Q: What does r2SCAN give for Li2MgZrO4 [I-4m2]?
A: The density is 4.05 g/cm³, the energy above competing phases is 15 meV/atom and the cohesive energy is 5.69 eV/atom.

Task: estimate the PBE result for Cs3GeTe3 [C2/m].
Answer: volume 48.7 Å³/atom
When Cs3GeTe3 (C2/c) is measured, the volume is 43.44 Å³/atom (diffraction).

Task: estimate the r2SCAN+rVV10 result for Rb2Pt4Pb3 [Fmmm].
Answer: volume 35.5 Å³/atom

Task: estimate the a study of an altermagnet's splitting in HSE06 (with r2SCAN+U's k-mesh correction) result for La2MnFeO6 [P2_1/c].
Answer: mean altermagnetic splitting in HSE06 0.062 eV